Formula & Space group & Theory & Remark & Result & experiment \\
\hline
V3MoN4 & P-6m2 & r²SCAN & - & crystal density 7.115 g cm⁻³; mean nearest-neighbour distance 2.079 Å; unit cell dimension a 5.538 Å; c lattice constant 2.678 Å; mean bond length between the V site and its 6 nearest neighbours 2.075 Å & - \\
HfTaN2 & P63/mmc & PBEsol & - & crystal density 14.78 g cm⁻³; mean nearest-neighbour distance 2.208 Å; unit cell dimension a 3.041 Å; c lattice constant 10.87 Å; mean bond length between the Ta site and its 6 nearest neighbours 2.196 Å & - \\
Hf2 N5 Nb2 V1 & P3m1, #156 & r²SCAN & - & crystal density 10.20 g cm⁻³; mean nearest-neighbour distance 2.204 Å; unit cell dimension a 2.967 Å; c lattice constant 14.17 Å; mean bond length between the Hf site and its 6 nearest neighbours 2.269 Å & - \\
Ga2AlAsP4 & Amm2 & r²SCAN & - & crystal density 3.624 g cm⁻³; mean nearest-neighbour distance 2.355 Å; unit cell dimension a 3.943 Å; lattice constant b 8.170 Å; mean bond length between the As site and its 4 nearest neighbours 2.465 Å & - \\
Ca4 Co2 N4 Ni1 Pt1 & Fmmm, #69 & r²SCAN & - & crystal density 5.412 g cm⁻³; mean nearest-neighbour distance 2.012 Å; unit cell dimension a 6.972 Å; lattice constant b 7.308 Å; c lattice constant 14.16 Å; avg. distance from Ni to its 2 NNs 1.730 Å & - \\
CaHfTiPt2 & I-4m2 & r²SCAN & - & crystal density 10.18 g cm⁻³; mean nearest-neighbour distance 2.780 Å; unit cell dimension a 4.475 Å; c lattice constant 10.70 Å; mean bond length between the Hf site and its 4 nearest neighbours 2.618 Å & - \\
Al1 Ga1 N5 Sc3 & R3m, #160 & r²SCAN & - & crystal density 3.851 g cm⁻³; mean nearest-neighbour distance 2.001 Å; unit cell dimension a 3.311 Å; c lattice constant 41.10 Å; mean bond length between the Sc site and its 4 nearest neighbours 2.075 Å & - \\
Ge4 Mn3 S3 Se4 & R3m, #160 & PBEsol & not the ground state & crystal density 5.372 g cm⁻³; mean nearest-neighbour distance 2.651 Å; unit cell dimension a 3.777 Å; c lattice constant 65.12 Å; mean bond length between the Mn site and its 6 nearest neighbours 2.625 Å & - \\
Cd1 Mg1 S4 Zn2 & I-42m, #121 & HSE06 & - & crystal density 3.747 g cm⁻³; mean nearest-neighbour distance 2.397 Å; unit cell dimension a 5.576 Å; c lattice constant 11.28 Å; avg. distance from S to its 4 NNs 2.426 Å & - \\
Co1 Ge1 Ti1 & P6$_3$/mmc, #194 & r²SCAN & doubtful: a missing or small moment may come from starting with too little spin, or none & crystal density 7.524 g cm⁻³; mean nearest-neighbour distance 2.483 Å; unit cell dimension a 4.125 Å; c lattice constant 5.375 Å; mean bond length between the Ti site and its 14 nearest neighbours 2.728 Å & - \\
Br6 Ge2 Sr1 & C2/m, #12 & r2SCAN+rVV10 & - & crystal density 4.145 g cm⁻³; mean nearest-neighbour distance 2.823 Å; unit cell dimension a 17.20 Å; lattice constant b 4.174 Å; c lattice constant 8.030 Å; β (conventional cell) 98.24 deg & - \\
Bi1 In1 S2 & R-3m, #166 & r²SCAN & - & crystal density 6.139 g cm⁻³; mean nearest-neighbour distance 2.919 Å; unit cell dimension a 4.118 Å; c lattice constant 21.44 Å; avg. distance from In to its 6 NNs 3.095 Å & - \\
Mn5Si & Cmmm & PBEsol & - & crystal density 7.914 g cm⁻³; mean nearest-neighbour distance 2.388 Å; unit cell dimension a 3.869 Å; lattice constant b 8.481 Å; c lattice constant 3.873 Å; mean bond length between the Si site and its 12 nearest neighbours 2.515 Å & - \\
Ca4 O5 Pb1 & I4/m, #87 & HSE06 & - & crystal density 5.077 g cm⁻³; unit cell dimension a 7.732 Å; mean bond length between the Ca site and its 6 nearest neighbours 2.427 Å & - \\
Ge2 In1 Sc1 Se5 & P3m1, #156 & r2SCAN+rVV10 & - & crystal density 5.253 g cm⁻³; mean nearest-neighbour distance 2.630 Å; unit cell dimension a 3.841 Å; c lattice constant 17.31 Å; mean bond length between the In site and its 6 nearest neighbours 2.788 Å & - \\
Cu4 Si2 Zr3 & P-62m, #189 & r²SCAN & - & crystal density 7.003 g cm⁻³; mean nearest-neighbour distance 2.500 Å; unit cell dimension a 6.331 Å; c lattice constant 3.989 Å; mean bond length between the Si site and its 9 nearest neighbours 2.654 Å & a = 6.372, c = 3.98 Å (diffraction) \\
Rh1 W4 & I4/m, #87 & r²SCAN & - & crystal density 17.84 g cm⁻³; mean nearest-neighbour distance 2.705 Å; unit cell dimension a 6.999 Å; c lattice constant 3.185 Å; mean bond length between the W site and its 8 nearest neighbours 2.718 Å & - \\
Al1 As5 Ga1 In2 Sb1 & Cm, #8 & PBEsol & - & crystal density 5.180 g cm⁻³; mean nearest-neighbour distance 2.514 Å; unit cell dimension a 20.89 Å; lattice constant b 4.186 Å; c lattice constant 6.137 Å; β (conventional cell) 100.6 deg & - \\
4H-gold & - & r²SCAN & - & crystal density 18.62 g cm⁻³; mean nearest-neighbour distance 2.917 Å; unit cell dimension a 2.919 Å; c lattice constant 9.522 Å; mean bond length between the Au site and its 12 nearest neighbours 2.918 Å & Au (Fm-3m): density = 19.3 g/cm³ (pure) \\
Ta4 W1 & R-3m, #166 & r²SCAN & - & crystal density 17.19 g cm⁻³; mean nearest-neighbour distance 2.790 Å; unit cell dimension a 4.627 Å; c lattice constant 14.19 Å; mean bond length between the W site and its 8 nearest neighbours 2.808 Å & - \\
H2BiSbS4 & Cm & rVV10 & - & crystal density 4.082 g cm⁻³; mean nearest-neighbour distance 1.977 Å; unit cell dimension a 16.18 Å; lattice constant b 4.084 Å; c lattice constant 5.675 Å; β (conventional cell) 90.67 deg & - \\
Cu2GeO2 & C2/c & r²SCAN & - & crystal density 6.038 g cm⁻³; mean nearest-neighbour distance 1.880 Å; unit cell dimension a 7.616 Å; lattice constant b 7.987 Å; c lattice constant 5.467 Å; β (conventional cell) 130.0 deg & - \\
Fe1 La2 Mg1 Se6 & R-3, #148 & PBEsol & - & crystal density 6.145 g cm⁻³; mean nearest-neighbour distance 2.538 Å; unit cell dimension a 7.258 Å; c lattice constant 14.78 Å; mean bond length between the Se site and its 2 nearest neighbours 2.523 Å & - \\
Be3 C8 Mg1 & Immm, #71 & r2SCAN+rVV10 & - & crystal density 1.974 g cm⁻³; mean nearest-neighbour distance 1.458 Å; unit cell dimension a 4.693 Å; lattice constant b 5.276 Å; c lattice constant 10.02 Å; avg. distance from Mg to its 2 NNs 2.021 Å & - \\
Ag1 Au1 Pt2 Zr8 & I4/mmm, #139 & r²SCAN & - & crystal density 9.565 g cm⁻³; mean nearest-neighbour distance 2.942 Å; unit cell dimension a 4.720 Å; c lattice constant 22.21 Å; avg. distance from Ag to its 12 NNs 3.112 Å; avg. distance from Au to its 12 NNs 3.112 Å & - \\
Ga1 In1 Pd2 Sn2 & P-4m2, #115 & r²SCAN & - & crystal density 8.333 g cm⁻³; mean nearest-neighbour distance 2.725 Å; avg. distance from In to its 4 NNs 2.783 Å; avg. distance from Ga to its 4 NNs 2.696 Å & - \\
Be3 Se5 Te1 Zn3 & P3m1, #156 & r²SCAN & - & crystal density 4.947 g cm⁻³; mean nearest-neighbour distance 2.314 Å; unit cell dimension a 3.892 Å; c lattice constant 19.08 Å; mean bond length between the Be site and its 4 nearest neighbours 2.331 Å & - \\
Al1 F4 Hg2 In1 & P1, #1 & PBEsol & doubtful & crystal density 5.636 g cm⁻³; unit cell dimension a 5.129 Å; lattice constant b 5.625 Å & - \\
zirconium nitride bromide & P4/nmm, #129 & PBEsol & - & crystal density 5.256 g cm⁻³; mean nearest-neighbour distance 2.445 Å; unit cell dimension a 3.680 Å; c lattice constant 8.638 Å; mean bond length between the Zr site and its 4 nearest neighbours 2.099 Å & - \\
Cu1 In2 Li1 Se4 & I-42m, #121 & HSE06 & - & crystal density 5.024 g cm⁻³; mean nearest-neighbour distance 2.502 Å; unit cell dimension a 5.869 Å; c lattice constant 11.82 Å; avg. distance from Se to its 4 NNs 2.549 Å & - \\
Hf2 Mg2 O7 Sr1 & I4/mmm, #139 & r²SCAN & - & crystal density 6.743 g cm⁻³; mean nearest-neighbour distance 2.133 Å; unit cell dimension a 4.136 Å; c lattice constant 17.42 Å; mean bond length between the Hf site and its 5 nearest neighbours 2.060 Å & - \\
TiN & P-62m & r²SCAN & - & crystal density 4.909 g cm⁻³; mean nearest-neighbour distance 2.032 Å; unit cell dimension a 5.093 Å; c lattice constant 2.795 Å; mean bond length between the N site and its 5 nearest neighbours 2.081 Å & TiN (NaCl type, Fm-3m): density = 5.44 g/cm³ \\